ordered Sr0.5Ca0.5Se2 (P2/c); HSE06 (remark: without LO-TO splitting); highest phonon wavenumber at q = 0 (without LO–TO splitting): 259 cm^-1
Sn2Ca4Te7Se (Pm); PBEsol (remark: without LO-TO splitting); highest phonon wavenumber at q = 0 (without LO–TO splitting): 191 cm^-1
magnesium cadmium mercury telluride Mg2Cd2HgTe5 (R3m), -3.6% (0001) biaxial strain; HSE06 (remark: without LO-TO splitting); highest phonon wavenumber at q = 0 (without LO–TO splitting): 289 cm^-1
indium telluride InTe (Fm-3m), -1.2% (111) biaxial strain; PBEsol (remark: without LO-TO splitting); highest phonon wavenumber at q = 0 (without LO–TO splitting): 93 cm^-1
rock salt InP (Fm-3m); LDA (remark: without LO-TO splitting); highest phonon wavenumber at q = 0 (without LO–TO splitting): 180 cm^-1 [expt.: InP (F-43m): highest zone-centre phonon = 304 cm⁻¹ (at room temperature, by Raman scattering, on a single crystal)]
Hf-Mo compound Hf2Mo (P-3m1); PBEsol (remark: without LO-TO splitting); highest phonon wavenumber at q = 0 (without LO–TO splitting): 168 cm^-1
LiLaSTe (R-3m), +0.75% (10-10) biaxial strain; SevenNet-0 (machine-learned potential) (remark: without LO-TO splitting); highest phonon wavenumber at q = 0 (without LO–TO splitting): 271 cm^-1
S (Cmme); LDA (remark: doubtful: it relaxed to a cell whose proportions differ from the given one's by over 8%; without LO-TO splitting); highest phonon wavenumber at q = 0 (without LO–TO splitting): 726 cm^-1 [expt.: S (Fddd): highest zone-centre phonon = 476.8 cm⁻¹ (vibrational spectroscopy below 20 K)]